Within PBE0, rutile F2Mn in P42/mnm, #136 (remark: of the electrons alone, at long wavelengths) is found to have an index of refraction of 1.51 and a birefringence Δn of 0.0271. In experiments on it, the refractive index is 1.4 (single crystal, at 6000 nm) and the size of the birefringence is 0.029 (at 632 nm). Within r²SCAN, sphalerite TeZn (remark: of the electrons alone, at long wavelengths) is found to have an index of refraction of 2.80 and a birefringence Δn of 0.000. When TeZn (F-43m) is measured, the refractive index is 2.7 (cubic, at 10600 nm). Within HSE06, spinel Cr2O4Zn (remark: of the electrons alone, at long wavelengths) is found to have an index of refraction of 2.09 and a birefringence Δn of 0.000. Within r²SCAN, GeLi2O3 in Cmc21, #36 (remark: of the electrons alone, at long wavelengths) is found to have an index of refraction of 1.69 and a birefringence Δn of 0.0352. Experiment gives it a refractive index of 1.73 (orthorhombic, at 589 nm, single value). YVO4 in I41/amd was studied in HSEsol (remark: of the electrons alone, at long wavelengths), where its index of refraction equals 1.95 and its birefringence Δn equals 0.176. Experimentally, it has a refractive index of 1.97 (at 800 nm) and a size of the birefringence of 0.2225 (single crystal, at 633 nm, 298 K). Within revPBE, BaNd2O5Zn in I4/mcm, #140 (remark: of the electrons alone, at long wavelengths) is found to have an index of refraction of 2.18 and a birefringence Δn of 0.0179. Within RPBE, Cs2O12TeW3 in P63, #173 (remark: it relaxed far from the starting structure; of the electrons alone, at long wavelengths) is found to have an index of refraction of 1.98 and a birefringence Δn of 0.227. B2BaCuO5 in C2, #5 was studied in PBEsol+U (remark: of the electrons alone, at long wavelengths, on the crystal relaxed again in that, with a U of 7 eV on Cu), where its index of refraction equals 1.86 and its birefringence Δn equals 0.313.